crystal; symmetry; case; expt.; method; remark; result
4H-Ge; P63/mmc; (0001) surface, 13.2 Å film, hydrogen-capped; -; DFT (PBEsol); -; electron affinity (EA) 4.1 eV
HfSSe; P3m1, No. 156; neutral sulfur antisite on the selenium site, under +1% of biaxial strain in the (0001) plane, 27-atom cell, from the pure elements; -; DFT (PBE); doubtful: it includes the strain energy of another functional's geometry; defect formation energy -0.4 eV
Co6NbTa; P4/mmm, No. 123; titanium-on-tantalum substitution, 1 in 4; -; DFT (PBE); -; average DOS within approximately ±0.4 eV of the Fermi level 1.129 states/eV per atom
GeSi3O8; Cmmm; Ga substituting for Si (site 2 of 2), 1 in 6; -; revPBE+D3(BJ); doubtful: it includes the strain energy of another functional's geometry; substitution energy 4.4 eV
zircon lutetium vanadate; -; (110) surface, 7.5 Å film; -; r2SCAN meta-GGA; -; electron affinity (EA) 4.9 eV
Ru4Mn8SiGe3; P-43m, No. 215; -; -; rev-vdW-DF2; doubtful: it includes the strain energy of another functional's geometry; heat of formation -0.2 eV per atom
GaInS2; -; lead-on-gallium substitution in a sheet, 1 in 9; -; r2SCAN meta-GGA; doubtful; electron affinity (EA) 5.1 eV
ZrO2; P42/nmc; -; volume = 11.13 Å³/atom (diffraction); PET-MAD-S 1.6 (machine-learned potential); -; mean atomic volume 11 Å3/atom
ZnCd2Te3; I-4m2, No. 119; copper-on-zinc substitution, 1 in 5; -; PBE0; doubtful: the step to a band edge, which was taken from another method's bands, may not hold here; computed HOMO-LUMO gap 0.648 eV
Li4Zn3CdAs4; P-43m; -; -; DFT (PBE); -; heat of formation -0.5 eV per atom
Ga2PAs; C2/m, No. 12; -; -; DFT (PBEsol); -; smallest interatomic separation 2.335 Å
rammelsbergite (nickel diarsenide); Pnnm, No. 58; -; -; DFT (PBEsol); doubtful: it includes the strain energy of another functional's geometry; heat of formation -0.3 eV per atom